First-principles data

rVV10 run on L12 Pt3Ge (space group Pm-3m) finished: second-order elastic constant C44 = 48.53 GPa, isotropic Poisson ratio (VRH) = 0.396, longitudinal sound velocity vl (polycrystalline) = 3.766 km/s, polycrystalline shear wave velocity = 1.560 km/s, Debye temperature from elastic wave velocities = 207.9 K
MACE-MPA-0 (machine-learned potential) run on BaCu₂Se₄ (space group I4₁/a, no. 88) finished: second-order elastic constant C44 = 8.61 GPa, isotropic Poisson ratio (VRH) = 0.382, longitudinal sound velocity vl (polycrystalline) = 3.207 km/s, polycrystalline shear wave velocity = 1.402 km/s, Debye temperature from elastic wave velocities = 156.7 K
MACE-MPA-0+D3(BJ) (machine-learned potential) run on MgSnO₂ (space group I4mm, no. 107) finished: second-order elastic constant C44 = 14.66 GPa, isotropic Poisson ratio (VRH) = 0.349
MACE-MPA-0 (machine-learned potential) run on Pb₄Sn₄SeTe₇ (space group R3m, no. 160) finished: second-order elastic constant C44 = 31.37 GPa, isotropic Poisson ratio (VRH) = 0.274, longitudinal sound velocity vl (polycrystalline) = 3.033 km/s, polycrystalline shear wave velocity = 1.691 km/s, Debye temperature from elastic wave velocities = 174.1 K
CHGNet 0.3.0 (machine-learned potential) run on Ba₂Fe₂OSe₂H₂ (space group I4/mmm, no. 139) finished: second-order elastic constant C44 = 19.47 GPa, isotropic Poisson ratio (VRH) = 0.340, longitudinal sound velocity vl (polycrystalline) = 3.715 km/s, polycrystalline shear wave velocity = 1.831 km/s, Debye temperature from elastic wave velocities = 227.9 K
SevenNet-0 (machine-learned potential) run on BaScSiF (space group P4/nmm, no. 129) finished: second-order elastic constant C44 = 28.30 GPa, isotropic Poisson ratio (VRH) = 0.311, longitudinal sound velocity vl (polycrystalline) = 4.368 km/s, polycrystalline shear wave velocity = 2.286 km/s, Debye temperature from elastic wave velocities = 261.5 K
MACE-MPA-0 (machine-learned potential) run on LaZrNi₂Ge₂ (space group P3̄m1, no. 164) finished: second-order elastic constant C44 = 45.57 GPa, isotropic Poisson ratio (VRH) = 0.276, longitudinal sound velocity vl (polycrystalline) = 4.864 km/s, polycrystalline shear wave velocity = 2.707 km/s, Debye temperature from elastic wave velocities = 338.1 K
PET-OMat-S (machine-learned potential) run on InGa6As3Sb4 (space group R3m) finished: second-order elastic constant C44 = 24.90 GPa, isotropic Poisson ratio (VRH) = 0.263, HV (empirical estimate) = 3.997 GPa, longitudinal sound velocity vl (polycrystalline) = 3.969 km/s, polycrystalline shear wave velocity = 2.250 km/s, Debye temperature from elastic wave velocities = 244.6 K
MACE-MPA-0 (machine-learned potential) run on ZrPd₂In (space group P4/mmm, no. 123) finished: second-order elastic constant C44 = 31.40 GPa, isotropic Poisson ratio (VRH) = 0.395, longitudinal sound velocity vl (polycrystalline) = 3.285 km/s, polycrystalline shear wave velocity = 1.370 km/s, Debye temperature from elastic wave velocities = 173.8 K [lab value: ZrPd2In (Fm-3m): Debye temperature = 221 K (polycrystal, calorimetric, T^3 term of low-temperature heat capacity in 5 kOe)]
r2SCAN run on UPtSb (space group P6₃/mmc, no. 194) (remark: doubtful) finished: second-order elastic constant C44 = 51.05 GPa, isotropic Poisson ratio (VRH) = 0.418
PBEsol run on Li2MgCdBi2 (space group P-4m2) finished: second-order elastic constant C44 = 23.30 GPa, isotropic Poisson ratio (VRH) = 0.264, longitudinal sound velocity vl (polycrystalline) = 3.188 km/s, polycrystalline shear wave velocity = 1.806 km/s, Debye temperature from elastic wave velocities = 201.9 K
PET-OMat-S (machine-learned potential) run on Zn₄MnSe₄Te (space group I4̄, no. 82), in the Cd₄MnSe₄Te lattice finished: second-order elastic constant C44 = 20.50 GPa, isotropic Poisson ratio (VRH) = 0.166, longitudinal sound velocity vl (polycrystalline) = 3.246 km/s, polycrystalline shear wave velocity = 2.054 km/s, Debye temperature from elastic wave velocities = 216.3 K
SevenNet-0 (machine-learned potential) run on RbTlSc2Se4 (space group P-6m2) finished: second-order elastic constant C44 = 16.56 GPa, isotropic Poisson ratio (VRH) = 0.300, longitudinal sound velocity vl (polycrystalline) = 3.466 km/s, polycrystalline shear wave velocity = 1.852 km/s, Debye temperature from elastic wave velocities = 204.4 K
PET-OMAD-S (machine-learned potential) run on SnGe4Pb (space group P3m1) finished: second-order elastic constant C44 = 19.80 GPa, isotropic Poisson ratio (VRH) = 0.300, longitudinal sound velocity vl (polycrystalline) = 3.547 km/s, polycrystalline shear wave velocity = 1.897 km/s, Debye temperature from elastic wave velocities = 208.6 K
MACE-MPA-0 (machine-learned potential) run on FePtZnCu (space group I4̄m2, no. 119) finished: second-order elastic constant C44 = 72.35 GPa, isotropic Poisson ratio (VRH) = 0.358, longitudinal sound velocity vl (polycrystalline) = 4.487 km/s, polycrystalline shear wave velocity = 2.112 km/s, Debye temperature from elastic wave velocities = 296.8 K
PET-MAD-S 1.6 (machine-learned potential) run on CsAgGeF₆ (space group P312, no. 149) finished: second-order elastic constant C44 = 11.35 GPa, isotropic Poisson ratio (VRH) = 0.406, longitudinal sound velocity vl (polycrystalline) = 2.918 km/s, polycrystalline shear wave velocity = 1.160 km/s, Debye temperature from elastic wave velocities = 144.2 K
MACE-MPA-0 (machine-learned potential) run on ScAg₅As (space group P4/mmm, no. 123) finished: second-order elastic constant C44 = 22.01 GPa, isotropic Poisson ratio (VRH) = 0.382, longitudinal sound velocity vl (polycrystalline) = 3.428 km/s, polycrystalline shear wave velocity = 1.499 km/s, Debye temperature from elastic wave velocities = 186.4 K
MACE-MPA-0 (machine-learned potential) run on La12AlSn3 (space group P4/mmm) finished: second-order elastic constant C44 = 30.95 GPa, isotropic Poisson ratio (VRH) = 0.244, longitudinal sound velocity vl (polycrystalline) = 3.219 km/s, polycrystalline shear wave velocity = 1.873 km/s, Debye temperature from elastic wave velocities = 195.2 K
PET-OMat-S (machine-learned potential) run on Er₃Co₂Zn (space group P4/mmm, no. 123) finished: second-order elastic constant C44 = 35.49 GPa, isotropic Poisson ratio (VRH) = 0.304, longitudinal sound velocity vl (polycrystalline) = 3.467 km/s, polycrystalline shear wave velocity = 1.839 km/s, Debye temperature from elastic wave velocities = 227.9 K
SevenNet-l3i5 (machine-learned potential) run on Fe₄IrGa₅ (space group P4/mmm, no. 123) finished: second-order elastic constant C44 = 74.13 GPa, isotropic Poisson ratio (VRH) = 0.328, longitudinal sound velocity vl (polycrystalline) = 4.305 km/s, polycrystalline shear wave velocity = 2.176 km/s, Debye temperature from elastic wave velocities = 311.2 K
SevenNet-0 (machine-learned potential) run on CaYSeS (space group R3m, no. 160) finished: second-order elastic constant C44 = 43.55 GPa, isotropic Poisson ratio (VRH) = 0.290, longitudinal sound velocity vl (polycrystalline) = 5.113 km/s, polycrystalline shear wave velocity = 2.781 km/s, Debye temperature from elastic wave velocities = 322.1 K
PBEsol run on GaCuSO (space group R3m, no. 160) finished: second-order elastic constant C44 = 6.00 GPa, isotropic Poisson ratio (VRH) = 0.415
PET-OMat-S (machine-learned potential) run on RuCo₃Ag (space group R3m, no. 160) finished: second-order elastic constant C44 = 53.50 GPa, isotropic Poisson ratio (VRH) = 0.314, longitudinal sound velocity vl (polycrystalline) = 5.256 km/s, polycrystalline shear wave velocity = 2.737 km/s, Debye temperature from elastic wave velocities = 387.9 K
PBEsol run on V₃GaC (space group Pm3̄m, no. 221), in the Ti₃GaC lattice finished: second-order elastic constant C44 = 36.44 GPa, largest single-site spin moment (m_max) = 0.595 μ_B, isotropic Poisson ratio (VRH) = 0.326, longitudinal sound velocity vl (polycrystalline) = 5.485 km/s, polycrystalline shear wave velocity = 2.787 km/s, Debye temperature from elastic wave velocities = 386.1 K
MACE-MPA-0 (machine-learned potential) run on MnNi6Cu (space group P4/mmm) finished: second-order elastic constant C44 = 119.4 GPa, isotropic Poisson ratio (VRH) = 0.289, longitudinal sound velocity vl (polycrystalline) = 5.829 km/s, polycrystalline shear wave velocity = 3.173 km/s, Debye temperature from elastic wave velocities = 469.6 K
PET-OMat-S (machine-learned potential) run on SrInAlS₄ (space group P4/nbm, no. 125) finished: second-order elastic constant C44 = 13.01 GPa, isotropic Poisson ratio (VRH) = 0.274, longitudinal sound velocity vl (polycrystalline) = 4.080 km/s, polycrystalline shear wave velocity = 2.275 km/s, Debye temperature from elastic wave velocities = 254.2 K
PET-OMat-S (machine-learned potential) run on Ga₂Al₄As₅P (space group P3m1, no. 156) finished: second-order elastic constant C44 = 33.90 GPa, isotropic Poisson ratio (VRH) = 0.246, HV (empirical estimate) = 6.078 GPa, longitudinal sound velocity vl (polycrystalline) = 5.531 km/s, polycrystalline shear wave velocity = 3.211 km/s, Debye temperature from elastic wave velocities = 372.2 K
SevenNet-0 (machine-learned potential) run on CuCr₂SnO₆ (space group R3, no. 146) finished: second-order elastic constant C44 = 51.14 GPa, isotropic Poisson ratio (VRH) = 0.323, longitudinal sound velocity vl (polycrystalline) = 5.900 km/s, polycrystalline shear wave velocity = 3.019 km/s, Debye temperature from elastic wave velocities = 452.1 K
PET-MAD-S 1.6 (machine-learned potential) run on Mg₃Zn₄Se₇ (space group R3m, no. 160) finished: second-order elastic constant C44 = 18.58 GPa, isotropic Poisson ratio (VRH) = 0.312, longitudinal sound velocity vl (polycrystalline) = 4.413 km/s, polycrystalline shear wave velocity = 2.309 km/s, Debye temperature from elastic wave velocities = 265.8 K
MACE-MPA-0 (machine-learned potential) run on Sc2AsTe (space group P63/mmc) finished: second-order elastic constant C44 = 60.16 GPa, isotropic Poisson ratio (VRH) = 0.218, longitudinal sound velocity vl (polycrystalline) = 5.068 km/s, polycrystalline shear wave velocity = 3.042 km/s, Debye temperature from elastic wave velocities = 352.8 K
PET-OMat-S (machine-learned potential) run on Ti₄CrN₄ (space group I4/m, no. 87) finished: second-order elastic constant C44 = 113.8 GPa, isotropic Poisson ratio (VRH) = 0.217, longitudinal sound velocity vl (polycrystalline) = 8.071 km/s, polycrystalline shear wave velocity = 4.853 km/s, Debye temperature from elastic wave velocities = 734.5 K
PET-OMat-S (machine-learned potential) run on LaVGeN (space group P4/nmm, no. 129) finished: second-order elastic constant C44 = 84.70 GPa, isotropic Poisson ratio (VRH) = 0.272, longitudinal sound velocity vl (polycrystalline) = 5.644 km/s, polycrystalline shear wave velocity = 3.157 km/s, Debye temperature from elastic wave velocities = 406.4 K